| compound | symmetry | functional | result | lab value |
|---|---|---|---|---|
| NiPd2F8 | C2/m | r2SCAN+U | maximum sphere-projected spin moment 1.71 μB | - |
| Mg<sub>2</sub>FeTeO<sub>6</sub> | P1, triclinic | r2SCAN+U | maximum sphere-projected spin moment 3.40 μB | - |
| AgRu(SO<sub>4</sub>)<sub>2</sub> | C2/m, monoclinic | r2SCAN meta-GGA | maximum sphere-projected spin moment 0.62 μB | - |
| CrFeRh | P-6m2, hexagonal | r2SCAN meta-GGA | maximum sphere-projected spin moment 2.88 μB | - |
| MgFeAlO<sub>4</sub> | P4<sub>1</sub>22, tetragonal | r2SCAN+U | maximum sphere-projected spin moment 4.02 μB; ΔE (lowest non-altermagnetic order minus lowest altermagnetic order) -8.0 meV per magnetic atom | - |
| HfTa<sub>2</sub>Mn<sub>9</sub> | R-3m, rhombohedral | r2SCAN meta-GGA | maximum sphere-projected spin moment 3.15 μB | - |
| C8H12FeN2O4S | Pmc21 | r2SCAN+rVV10 | maximum sphere-projected spin moment 3.39 μB; ΔE (lowest non-altermagnetic order minus lowest altermagnetic order) -1.8 meV per magnetic atom | - |
| USbS<sub>4</sub> | P2/m, monoclinic | r2SCAN+rVV10 | maximum sphere-projected spin moment 1.22 μB | - |
| TlSrLaCuO5 | P4mm | r2SCAN+U | maximum sphere-projected spin moment 0.59 μB | - |
| Sr<sub>2</sub>AcCoO<sub>5</sub> | I4/mcm, tetragonal | r2SCAN+U | maximum sphere-projected spin moment 2.75 μB | - |
| GdAlO<sub>3</sub> | Imma, orthorhombic | r2SCAN meta-GGA | maximum sphere-projected spin moment 6.86 μB | GdAlO3 (Pnma): ordered moment 6.1 μB (for Gd, below 0.83 of the Néel temperature, neutron diffraction) |
| Mn4GaAl3 | Pmmm | r2SCAN meta-GGA | maximum sphere-projected spin moment 3.31 μB | - |
| monoclinic V<sub>2</sub>O<sub>3</sub> | - | r2SCAN+U | maximum sphere-projected spin moment 1.46 μB; ΔE (lowest non-altermagnetic order minus lowest altermagnetic order) -16 meV per magnetic atom | ordered moment 1.2 μB (monoclinic, for V, neutron diffraction) |
| Sr<sub>3</sub>CaCu<sub>2</sub>O<sub>6</sub> | Cm, monoclinic | r2SCAN+U | maximum sphere-projected spin moment 0.54 μB; ΔE (lowest non-altermagnetic order minus lowest altermagnetic order) -94 meV per magnetic atom | - |
| MnIn2GaO6 | P1 | r2SCAN+U | maximum sphere-projected spin moment 3.35 μB | - |
| LaY<sub>2</sub>Al | P4/mmm, tetragonal | r2SCAN meta-GGA | maximum sphere-projected spin moment 0.27 μB | - |
| Ta<sub>2</sub>VTe<sub>6</sub> | C2/m, monoclinic | r2SCAN+rVV10 | maximum sphere-projected spin moment 2.12 μB | - |
| MnBr<sub>2</sub>·2H<sub>2</sub>O | C2/m, monoclinic | r2SCAN+U+rVV10 | maximum sphere-projected spin moment 4.20 μB | - |
| Ni<sub>2</sub>CrTe<sub>3</sub> | P2<sub>1</sub>/m, monoclinic | r2SCAN+rVV10 | maximum sphere-projected spin moment 2.94 μB | - |
| Ti<sub>2</sub>CoPt<sub>9</sub> | P4/mmm, tetragonal | r2SCAN meta-GGA | maximum sphere-projected spin moment 2.40 μB | - |
| MnPdPtAl | F-43m | r2SCAN meta-GGA | maximum sphere-projected spin moment 4.06 μB | - |
| La2MgCrO6 | P-1 | r2SCAN+U | maximum sphere-projected spin moment 1.65 μB | - |
| BaCoRhO<sub>6</sub> | P1, triclinic | r2SCAN+U | maximum sphere-projected spin moment 1.05 μB | - |
| LaCoNi | P-6m2, hexagonal | r2SCAN meta-GGA | maximum sphere-projected spin moment 1.51 μB | - |
| BaCuFeF<sub>7</sub> | Cc, monoclinic | r2SCAN+U | maximum sphere-projected spin moment 4.02 μB; ΔE (lowest non-altermagnetic order minus lowest altermagnetic order) -2.0 meV per magnetic atom | - |
| Ru<sub>2</sub>Re(NH<sub>3</sub>)<sub>10</sub>Cl<sub>10</sub> | C2/m, monoclinic | r2SCAN+rVV10 | maximum sphere-projected spin moment 1.80 μB | - |
| MnTi2S6 | C2/m | r2SCAN+rVV10 | maximum sphere-projected spin moment 2.94 μB | - |
| ScFeZn<sub>4</sub> | F-43m, cubic | r2SCAN meta-GGA | maximum sphere-projected spin moment 2.81 μB | - |
| Sr<sub>2</sub>NiWO<sub>6</sub> | C2/m, monoclinic | r2SCAN+U | maximum sphere-projected spin moment 1.71 μB | Sr2NiWO6 (I4/m): ordered moment 1.9 μB (for Ni, give or take 0.2, at 1.5 K, by neutron diffraction, on a powder) |
| V<sub>6</sub>MoCr | Cmmm, orthorhombic | r2SCAN meta-GGA | maximum sphere-projected spin moment 1.62 μB | - |
| SrLaCuGaO<sub>5</sub> | Cm, monoclinic | r2SCAN+U | maximum sphere-projected spin moment 0.60 μB; mean spin-splitting energy over the uppermost 1 eV of the occupied bands 0.005 eV; average spin splitting in the lowest 1 eV of unoccupied states 0.001 eV; ΔE (lowest non-altermagnetic order minus lowest altermagnetic order) 0.1 meV per magnetic atom | - |
| CsRbFe<sub>2</sub>I<sub>8</sub> | C2/m, monoclinic | r2SCAN+U+rVV10 | maximum sphere-projected spin moment 3.83 μB | - |